InAlO3(11-20) surface (#161), slab thickness = 5.2 Å by HSE06@PBE => theoretical band gap 3.13 eV
Ga2AlPAs2(010) surface (#44), slab thickness = 12.0 Å by DFT-LDA => theoretical band gap 0.99 eV
alpha-PtO2 (#164), 2D slab, 1 monolayer by LDA (VWN) => theoretical band gap 1.68 eV; vs experiment: PtO2 (P-3m1): band gap = 1.8 eV (nanostructure, quoted from Jin et al.)
ZnSiO3(100) surface (#12), slab thickness = 5.9 Å by DFT-LDA => theoretical band gap 3.36 eV
orthorhombic PtSi (#62) by DFT-LDA => theoretical band gap 0.00 eV; vs experiment: band gap = 0 eV (B31, a metal, no gap)
PbSnBr4, 2D slab by HSEsol => theoretical band gap 2.95 eV
AuAg, (11-20)-cut slab, approximately 9 Å thick, {110} in cubic notation, with mercury replacing the outermost silver by DFT-LDA => theoretical band gap 0.00 eV
ordered Cd0.5Zn0.5Te (#115) by HSE06 hybrid DFT => theoretical band gap 1.58 eV
Zn5S3SeTe (Imm2) by r2SCAN meta-GGA => theoretical band gap 1.63 eV
Ge2Sc2S5 (P-3m1) by HSE06 hybrid DFT => theoretical band gap 1.36 eV
InGaBAs3(11-20) surface (#156), slab thickness = 3.9 Å by DFT (PBE) => theoretical band gap 1.54 eV
tetragonal SrSi2(100) surface, slab thickness = 6.6 Å by optB88-vdW => theoretical band gap 0.00 eV; vs experiment: bulk SrSi2 (SrSi2 type, P4332): band gap = 0.04 eV (thermal gap from carrier density at 180-300 K, Hall carrier density)